Computed values

Calculations on SrCuFeF6 in P-31c with r2SCAN meta-GGA yield a net moment of 0.56 μB per atom.
With GGA-PBEsol, we obtain for hcp Mg in P63/mmc (+2.25% strain along [11-20], no Poisson relaxation) a density of states within about 0.2 eV of the Fermi level of 0.433 states/eV per atom and a uniaxial stress, positive in tension of 0.820 GPa.
With MACE-MPA-0 (machine-learned potential), we obtain for Al2PAs in R-3m an elastic constant C44 of 49.10 GPa, a Poisson's ratio (Hill average) of 0.300, a longitudinal speed of sound in a polycrystal of 6.258 km/s, a transverse speed of sound in a polycrystal of 3.347 km/s and an elastic Debye temperature of 431.1 K.
With GGA-PBE, we obtain for cubic ordered PbTe0.25Se0.75 in Pm-3m (uniaxial strain ∥ [111]: -1.2%) an energy relative to the unstrained cell of 0.674 meV/atom and a uniaxial stress, positive in tension of -0.560 GPa.
With GGA-PBE, we obtain for beta-AgLi in Pm-3m a density of states within about 0.2 eV of the Fermi level of 0.291 states/eV per atom, a mean Fermi velocity of 8.930 10⁵ m/s, a shear modulus (Hill average) of 14.16 GPa, a Young's modulus (Hill average) of 38.19 GPa, an elastic constant C11 of 47.52 GPa and an elastic constant C12 of 39.07 GPa.
With GGA-PBEsol, we obtain for LiAgIn2S4 in I-4 (on the lattice of LiAgIn2Se4) an elastic constant C33 of 43.29 GPa and an elastic constant C44 of 23.27 GPa.
In experiments on BaTiO3 (P4mm), the band gap is 3.1 eV (powder, diffuse reflectance). With HSE06 hybrid DFT, we obtain for tetragonal BaTiO3 in P4mm a calculated band gap of 3.34 eV.
Calculations on trigonal YScAlN3 in P3m1 with PW91 yield a mean electron mass of 0.29 electron masses.